Computed values

Mo2Re2S3Te5 in P3m1 was studied in DFT-HSE06, where its magnetization M equals 0.1 Bohr magnetons per atom.

V₃Ta₂Al in #123 was studied in PET-OMat-S (machine-learned potential), where its V/N equals 15 Å3/atom.

Pd₅Ag₂Sb in #139 was studied in DFT-PBEsol, where its V/N equals 16 Å3/atom.

gahnite (zinc aluminate) (biaxial ε∥ = +2.4%, (111) plane) was studied in DFT-HSE06, where its V/N equals 10 Å3/atom. In experiments on unstrained ZnAl2O4 (Fd-3m), the volume is 9.44 Å³/atom (diffraction).

Pb₂Zn₃SeTe₄ in #71 was studied in DFT-r2SCAN, where its electronic density of states near the Fermi level (within about 0.2 eV) equals 0.267 states/eV per atom.

Within DFT-r2SCAN, Hf₂Zr₂RuRh₃ in #1 is found to have a V/N of 18 Å3/atom.

Within v2-sregTM, Co₅Ni in #65 (+0.8% strain applied along the [100] axis) is found to have an electronic density of states near the Fermi level (within about 0.2 eV) of 1.038 states/eV per atom, a near-EF spin polarization of -73.22 % and a highest spin magnetic moment among all atomic sites of 1.786 Bohr magnetons.

BaMnO3 in P-3m1 was studied in OFR2 (remark: not the ground state), where its computed band gap Eg equals 0.4 eV.

Within DFT-r2SCAN, Pb₂MgSnS₄ in #166 is found to have a V/N of 24 Å3/atom.

Within MACE-MPA-0 (machine-learned potential), ordered Sn₀.₅Ge₀.₅S₀.₂₅Se₀.₇₅ in #139 is found to have a V/N of 25 Å3/atom.

Co2NiGeSi2 in P4/mmm was studied in RPA@PBEsol (remark: doubtful: it includes the strain energy of another functional's geometry), where its formation energy per atom equals -0.1 eV/atom.

titanium monoselenide in #62 was studied in DFT-r2SCAN, where its R(589 nm) equals 47.72 %, its index of refraction n for 589 nm light equals 2.893, its optical extinction coefficient at a wavelength of 589 nm equals 2.642, its index of refraction n for 193 nm light equals 2.089 and its optical extinction coefficient at a wavelength of 193 nm equals 2.167.

Within DFT-r2SCAN, AgTlRuF6 in F-43m is found to have a magnetization M of 0.2 Bohr magnetons per atom.

Within DFT (LDA), CsCl-type strontium sulfide is found to have a conduction-band effective mass of 0.35 m_e.

CoPSe in P213 (on the lattice of CoPS) was studied in PET-OMAD-S (machine-learned potential), where its polycrystalline shear modulus in the Voigt-Reuss-Hill approximation equals 127.3 GPa, its polycrystalline Young's modulus (Hill) equals 323.4 GPa, its C11 equals 454.6 GPa, its C12 equals 124.1 GPa, its C44 equals 106.8 GPa and its Poisson's ratio (Voigt–Reuss–Hill average) equals 0.270.

Within SG4, La₂Sc₂In₂O in #139 is found to have a V/N of 24 Å3/atom.